Calculated properties

Compound; Space group; System; experiment; Theory; Remark; Result
gamma′-TaCo3; -; -; -; EAM (force field); without LO-TO splitting; highest Γ-point phonon frequency 285 cm^-1
GeSi3; P3m1, no. 156; -; -; PET-OMAD-S (machine-learned potential); -; volume 20.6 Å3/atom
3R-CuRhO2; -; -; volume = 11.71 Å³/atom (diffraction); PBEsol; -; volume 11.5 Å3/atom
GaAlN2; P3m1; +2% biaxial strain in the (11-20) plane, other dimensions held; -; PBEsol; -; "mean nearest-neighbour (NN) spacing 1.935 Å; shortest Ga–neighbor distance in the first coordination shell 1.957 Å; longest Ga–X distance (X = first-shell neighbor) 1.994 Å"
PtCu2Al; Fm-3m, no. 225; -; -; r2SCAN; -; "crystallographic density Dx 11.07 g/cm3; mean nearest-neighbour (NN) spacing 2.572 Å; cell length a 5.939 Å; average Pt-site bond length (8 nearest neighbors) 2.572 Å"
diamond-cubic Ge; Fd-3m, no. 227; (001)-plane biaxial strain: -0.75%; unstrained Ge (Fd-3m): volume = 22.64 Å³/atom (298 K, diffraction); Tersoff (force field); -; volume 22.4 Å3/atom
WTi3; P4/mmm; -; -; r2SCAN; -; "in-plane ρλ product 4.763 10⁻¹⁶ Ω m²; (ρλ)_c 10.76 10⁻¹⁶ Ω m²"
B2NP; P3m1; at 3 GPa; -; revPBE; -; volume 8.9 Å3/atom
Nb2TaC3; P-3m1, no. 164; -; -; PBEsol; -; "mean density of states in a window of roughly ±0.2 eV centred on EF 0.318 states/eV per atom; Voigt–Reuss–Hill shear modulus 218.1 GPa; modulus of elasticity (Hill average) 535.5 GPa; C11 604.4 GPa; C12 169.3 GPa; C13 210.7 GPa"
BeZn2S2Se; P3m1, no. 156; (0001)-plane biaxial strain: +3%; -; PBEsol; -; volume 19.4 Å3/atom
cubic GaP; -; -; band gap = 2.26 eV (cubic, 300 K); optB88-vdW; -; calculated band gap 1.44 eV
CaSnN2; R-3m, no. 166; -; -; PBEsol; -; formation energy per atom 0.03 eV/atom